Computed values

eta-Mn$_{3}$N$_{2}$, [001] axis strained uniaxially by -0.8%; DFT-LDA; magnetization M 0.00 μB per atom
NbIrCo$_{2}$ (No. 123), (110) biaxial strain, ε = -1.6%; r2SCAN+rVV10; volume per atom 12.6 Å³/atom
Zr$_{2}$CrAu (No. 225), cell parameters taken from Zr$_{2}$MoAu; LDA (VWN); magnetization M 0.00 μB per atom
CaGe$_{2}$O$_{5}$ (No. 2); HISS; computed energy gap 5.95 eV
beta-GaS (No. 194), -2.25% axial strain along [0001] at fixed cross-section; rev-vdW-DF2; elastic strain energy 1.786 meV atom⁻¹; uniaxial normal stress (compression negative) -0.900 GPa
ZrNb2CN2 (Imm2); HSE06 hybrid DFT (remark: doubtful: it includes the strain energy of another functional's geometry); heat of formation -1.19 eV per atom
MgZn$_{4}$Se$_{3}$Te$_{2}$ (No. 8); PET-MAD-S 1.6 (machine-learned potential); shear modulus (VRH average) 24.37 GPa; Hill-averaged Young's modulus 63.10 GPa; ν$_{VRH}$ 0.295; speed of sound (longitudinal, polycrystalline) 4.083 km/s; v$_{t}$ (polycrystal) 2.202 km/s; Debye temperature Θ$_{D}$ from the average sound velocity 248.0 K
Hf$_{2}$ZnCd (No. 123); r2SCAN meta-GGA; mean carrier speed at the Fermi energy 4.015 10⁵ m/s; free-carrier plasma energy averaged over all directions 4.663 eV; ħω_p,ab 4.968 eV; ω$_{p}$ ∥ c 3.983 eV; orientationally averaged ρλ figure of merit 11.77 10⁻¹⁶ Ω m²; in-plane ρ$_{0}$ × λ (⊥ c) 9.731 10⁻¹⁶ Ω m²
Sc$_{2}$Hf$_{2}$O$_{7}$ (No. 12); r2SCAN+D3(BJ)-ATM; computed minimum direct band gap 5.105 eV
InBrI$_{2}$ (No. 2); rVV10 (remark: without LO-TO splitting); highest-frequency Γ mode without LO–TO splitting 207 1/cm
Ti$_{2}$TaW$_{5}$ (No. 12), biaxially strained by +4.5% in the (001) plane, cell otherwise fixed; r2SCAN meta-GGA; mean nearest-neighbor separation 2.776 angstrom; minimum first-shell coordination distance d$_{min}$ of Ta 2.778 angstrom; longest Ta bond length in the first coordination shell 2.888 angstrom
PdPt$_{3}$Zn$_{4}$ (No. 123); DFT (PBEsol); single-crystal elastic constant C33 221.0 GPa; single-crystal elastic constant C44 92.35 GPa; ν$_{VRH}$ 0.343; speed of sound (longitudinal, polycrystalline) 4.469 km/s; v$_{t}$ (polycrystal) 2.184 km/s; Debye temperature Θ$_{D}$ from the average sound velocity 303.8 K
NbW$_{2}$C$_{2}$ (No. 166); HSE06 hybrid DFT; computed energy gap 0.00 eV
Y$_{2}$InN (No. 166); DFT (PBEsol); computed energy gap 0.00 eV
Mn5Fe3 (R32); MEAM (force field); Debye temperature Θ$_{D}$ from the average sound velocity 423.0 K
IrPt (No. 221); HSE06 hybrid DFT; computed energy gap 0.00 eV
LaAlO$_{3}$ (No. 74); r2SCAN meta-GGA; computed energy gap 4.24 eV [measured: LaAlO3 (perovskite): band gap 5.6 eV (d-state bandgap)]
wurtzite MgTe, (0001) biaxial strain, ε = +3%; DFT (PBEsol); volume per atom 34.4 Å³/atom [measured: unstrained MgTe (P63mc): volume 33.00 Å³/atom (diffraction)]
HfPt$_{2}$Ni (No. 139); HISS; computed energy gap 0.00 eV
ZrVCo (No. 74); HSE06 hybrid DFT (remark: doubtful: it relaxed to a cell whose proportions differ from the given one's by over 8%); DOS within ~0.4 eV of E$_{F}$ 0.597 states/eV per atom; shear modulus (VRH average) 65.28 GPa; Hill-averaged Young's modulus 174.5 GPa; highest Γ-point phonon frequency of the simulation cell 305.9 1/cm; ΔH$_{mix}$ relative to V$_{2}$Co (I4/mcm) and Zr$_{2}$Co (I4/mcm) -72.04 meV atom⁻¹; ν$_{VRH}$ 0.336
Li$_{2}$MgZnAs$_{2}$ (No. 115); AFQMC; cohesive energy E$_{c}$ 2.748 eV per atom
Ti$_{6}$Si$_{2}$P (No. 189), cell parameters taken from Ti$_{6}$Ga$_{2}$P; DFT-LDA; DOS within ~0.2 eV of E$_{F}$ 0.551 states/eV per atom
LaYGaZn (No. 216); DFT-LDA; DOS within ~0.2 eV of E$_{F}$ 0.899 states/eV per atom; mean carrier speed at the Fermi energy 2.582 10⁵ m/s
Ti$_{2}$Ni$_{3}$Pd$_{3}$ (No. 21); HISS; computed energy gap 0.00 eV
PdPtTe$_{2}$ (No. 12); HSE12; DOS within ~0.4 eV of E$_{F}$ 0.365 states/eV per atom; highest Γ-point phonon frequency of the simulation cell 164.8 1/cm; ΔH$_{mix}$ relative to PdTe (P63/mmc) and PtTe (P63/mmc) -35.91 meV atom⁻¹
In$_{3}$Ga$_{4}$P$_{4}$As$_{3}$ (No. 160); r2SCAN meta-GGA; heat of formation -0.41 eV per atom
ScAgSSe (Cm), -1% biaxial strain in the (010) plane; DFT (PBEsol); volume per atom 19.6 Å³/atom
MnPt$_{5}$ (No. 65); HISS (remark: without LO-TO splitting); highest-frequency Γ mode without LO–TO splitting 221 1/cm
VPt3 (Pm-3m), -1% uniaxial strain along [111]; MN15-L (remark: doubtful); magnetization M 0.36 μB per atom [measured: unstrained VPt3 (Cu3Au type, Pm-3m): saturation moment per atom 0.0253 μB (atomically ordered)]
NiSi (Pmmn); optB88-vdW; volume per atom 11.8 Å³/atom [measured: NiSi (Pnma): volume 12.15 Å³/atom (diffraction)]
Na2LiAg3C6 (R32); DFT (PBEsol); low-frequency dielectric constant 5.4
TiWCAs (No. 187); DFT (PBEsol) (remark: without LO-TO splitting); highest-frequency Γ mode without LO–TO splitting 654 1/cm